First-principles data

Q: What does B3LYP give for CeOs4P12 (space group Im-3) (remark: in its own antiferromagnetic order)?
A: The magnetic moment is 0.00 μB per atom.

Task: estimate the HSEsol result for K2EuGeSe5 (space group P21/c, monoclinic).
Answer: magnetic moment 0.78 μB per atom

Q: What does r²SCAN+U give for Magnéli phase Ti4O7 (remark: in its own antiferromagnetic order)?
A: The magnetic moment is 0.00 μB per atom.

As measured, CdCr2Se4 (Fd-3m) has a saturation moment per atom of 0.854 μB (spinel).
Task: estimate the PBE+D3 result for spinel CdCr2Se4 (space group Fd-3m) (remark: D3 may have made this false).
Answer: magnetic moment 0.86 μB per atom

Q: What does rev-vdW-DF2 give for AlB2-type VB2 (space group P6/mmm, hexagonal)?
A: The magnetic moment is 0.00 μB per atom.

Q: What does revPBE give for L12 Ni3Si?
A: The magnetic moment is 0.00 μB per atom.

Q: What does vdW-DF3-opt2 give for CeCo3B2 (space group P6/mmm)?
A: The magnetic moment is 0.00 μB per atom.

Experiment gives Fe2MnSi (Fm-3m) a saturation moment per atom of 0.55 μB (polycrystal, 3 K, vibrating sample magnetometry).
Task: estimate the rev-vdW-DF2 result for Heusler Fe2MnSi (remark: in its own antiferromagnetic order).
Answer: magnetic moment 0.00 μB per atom

Task: estimate the RPBE result for rock-salt UO (remark: in its own antiferromagnetic order).
Answer: magnetic moment 0.00 μB per atom

Q: What does PBEsol+U give for rock-salt SmTe (space group Fm-3m, cubic) (explicit 4f valence electrons)?
A: The magnetic moment is 3.00 μB per atom.

Task: estimate the PBE+D3 result for tetragonal Mo2N.
Answer: magnetic moment 0.00 μB per atom

Q: What does HSEsol give for hcp Y (space group P63/mmc)?
A: The magnetic moment is 0.69 μB per atom.

Q: What does SCAN give for hexagonal CrH (space group P63/mmc) (remark: in its own antiferromagnetic order)?
A: The magnetic moment is 0.00 μB per atom.

In the lab, Fe2B (I4/mcm) shows a saturation moment per atom of 1.27 μB (0 K, absolute saturation).
Q: What does vdW-DF3-opt2 give for tetragonal Fe2B (space group I4/mcm, tetragonal)?
A: The magnetic moment is 1.16 μB per atom.

Q: What does PBE0 give for GdPd (space group Cmcm)?
A: The magnetic moment is 3.69 μB per atom.

Q: What does r2SCAN meta-GGA give for ScMn2 Laves phase?
A: The magnetic moment is 0.02 μB per atom.